(110) monoclinic Mo10Ta surface (C2/m, No. 12), 12.4 Å thick layer
functional: EAM (force field)
specific surface energy: 2.60 J m⁻²

orthorhombic BaCaSb2Zn (Cmc21, No. 36), neutral point defect V(Zn), pure-element reservoirs, 30-atom supercell
functional: HSE06
remark: doubtful: it includes the strain energy of another functional's geometry
defect formation enthalpy ΔHf: 2.01 eV

Sr7Ca3 (C2/m)
functional: rVV10
remark: doubtful: it includes the strain energy of another functional's geometry
formation energy per atom: 0.02 eV/atom

monoclinic Al2O3 (P21/c, No. 14)
functional: r²SCAN
volume per atom: 9.5 Å^3/atom
measured: Al2O3 (R-3c): volume = 8.47 Å³/atom (diffraction)

AcAuAsH (P3m1), Mg substituting for Au, 1 in 8
functional: r2SCAN+rVV10
calculated ε(lowest unoccupied) − ε(highest occupied): 0.000 eV

monoclinic CoNi4Pt2 (C2/m, No. 12)
functional: HISS
D(E) averaged from about 0.2 eV below to about 0.2 eV above EF: 0.293 states/eV per atom
spin polarization near the Fermi level: -26.82 %
maximum local spin moment: 2.376 μB

trigonal Al3GeIrSnY3 (P3, No. 143), neutral point defect Ir(Al), 27-atom host supercell
functional: r²SCAN
average outward displacement of the defect's nearest neighbors: -0.024 angstrom
max. displacement of host atoms: 0.276 angstrom

Rh3Pt (Pm-3m)
functional: r²SCAN
unit-cell parameter a: 3.835 angstrom

trigonal ordered In0.25Ga0.75Te0.25Se0.75 (P3m1, No. 156), point defect I(Se) (site 2 of 3), 1 of 12 replaced
functional: r2SCAN+rVV10
remark: doubtful: it includes the strain energy of another functional's geometry
energy of substitution: 1.25 eV

orthorhombic La2OSe2 (Cmcm, No. 63)
functional: HSE06
median energy of optical excitations: 5.961 eV

tetragonal Co5Mn2Ni (I4/mmm, No. 139), point defect Li(Mn), 1 of 8 replaced
functional: r²SCAN
unit-cell parameter a: 4.923 angstrom
lattice parameter c: 7.578 angstrom
mean distance between the dopant and its 12 nearest neighbours: 2.504 angstrom
relative change in mean atomic volume: -0.774 %

tetragonal Pd5Si2Y2 (P4/mmm, No. 123), point defect Sn(Si), 1 of 8 replaced
functional: HSE06
D(E) averaged from about 0.4 eV below to about 0.4 eV above EF: 0.262 states/eV per atom

(10-10) hexagonal GaLaPd surface (P-62m, No. 189), 12.4 Å thick layer
functional: r2SCAN+rVV10+SOC
WF: 2.52 eV

orthorhombic CuGeO3, point defect F(O) (3-fold site), 1 of 18 replaced
functional: r2SCAN+D3(BJ)
remark: not the ground state
unit-cell parameter a: 7.940 angstrom
b lattice parameter: 2.956 angstrom
lattice parameter c: 4.964 angstrom
mean distance between the dopant and its 3 nearest neighbours: 2.123 angstrom
relative change in mean atomic volume: -0.712 %

rhombohedral Ag2Co2Cu (R3m, No. 160)
functional: SevenNet-l3i5 (machine-learned potential)
remark: without LO-TO splitting
highest optical phonon frequency at Γ: 290 cm^-1

TaRu3 (Pm-3m)
functional: revTPSS
D(E) averaged from about 0.4 eV below to about 0.4 eV above EF: 1.111 states/eV per atom